Computed values

Task: estimate the PBEsol result for Lu4SeS3 (space group Pm-3m).
Answer: speed of sound (longitudinal, polycrystalline) 4.199 km/s, transverse acoustic velocity v_T in polycrystalline form 2.147 km/s and θ_D^el 266.6 K

Q: What does MACE-MPA-0 (machine-learned potential) give for NaCl-type UN?
A: The speed of sound (longitudinal, polycrystalline) is 4.539 km/s, the transverse acoustic velocity v_T in polycrystalline form is 2.220 km/s and the θ_D^el is 305.0 K.
Experimentally, it has a longitudinal speed of sound of 4.8 km/s (corrected to zero porosity, by ultrasonic pulse-echo, on a polycrystal), a transverse speed of sound of 2.75 km/s (polycrystal, ultrasonic pulse-echo) and a Debye temperature of 366 K (rock-salt).

Task: estimate the PBEsol result for Hf7NbIn4 (space group Cm) (remark: doubtful: it relaxed to a cell whose proportions differ from the given one's by over 8%).
Answer: speed of sound (longitudinal, polycrystalline) 3.894 km/s, transverse acoustic velocity v_T in polycrystalline form 2.014 km/s and θ_D^el 244.1 K

Task: estimate the PBEsol result for Sn7Si5 (space group Cm).
Answer: speed of sound (longitudinal, polycrystalline) 4.297 km/s, transverse acoustic velocity v_T in polycrystalline form 2.369 km/s and θ_D^el 251.7 K

Q: What does MACE-MPA-0+D3(BJ) (machine-learned potential) give for In3Ga3P2Sb3As (space group P1)?
A: The speed of sound (longitudinal, polycrystalline) is 4.134 km/s, the transverse acoustic velocity v_T in polycrystalline form is 2.140 km/s and the θ_D^el is 236.2 K.

Task: estimate the PBEsol result for Al6P2As3Sb (space group Pmm2).
Answer: speed of sound (longitudinal, polycrystalline) 6.033 km/s, transverse acoustic velocity v_T in polycrystalline form 3.378 km/s and θ_D^el 393.6 K

Task: estimate the PBEsol result for ZrTiB (space group Cm).
Answer: speed of sound (longitudinal, polycrystalline) 6.526 km/s, transverse acoustic velocity v_T in polycrystalline form 3.682 km/s and θ_D^el 498.7 K

Task: estimate the PBEsol result for Mn2PtAg (space group F222).
Answer: speed of sound (longitudinal, polycrystalline) 4.332 km/s, transverse acoustic velocity v_T in polycrystalline form 2.187 km/s and θ_D^el 297.5 K

Task: estimate the AM05 result for tausonite (SrTiO3).
Answer: speed of sound (longitudinal, polycrystalline) 8.226 km/s, transverse acoustic velocity v_T in polycrystalline form 4.852 km/s and θ_D^el 701.3 K
Experimentally, it has a longitudinal speed of sound of 8.03 km/s (perovskite structure, polycrystal), a transverse speed of sound of 4.78 km/s (perovskite structure, polycrystal) and a Debye temperature of 689.6 K (perovskite, 298 K, from elastic constants, from room-temperature elastic constants).

Q: What does r²SCAN give for Ba3Sr3Ir3AlGa2 (space group Cm)?
A: The speed of sound (longitudinal, polycrystalline) is 2.521 km/s, the transverse acoustic velocity v_T in polycrystalline form is 1.173 km/s and the θ_D^el is 120.1 K.

Task: estimate the PBEsol result for Hf4Ta4Ga3Si (space group P2).
Answer: speed of sound (longitudinal, polycrystalline) 4.873 km/s, transverse acoustic velocity v_T in polycrystalline form 2.872 km/s and θ_D^el 365.4 K

Task: estimate the PBEsol result for Li4Hf3TiRh4Pb4 (space group P-43m).
Answer: speed of sound (longitudinal, polycrystalline) 4.213 km/s, transverse acoustic velocity v_T in polycrystalline form 2.211 km/s and θ_D^el 289.0 K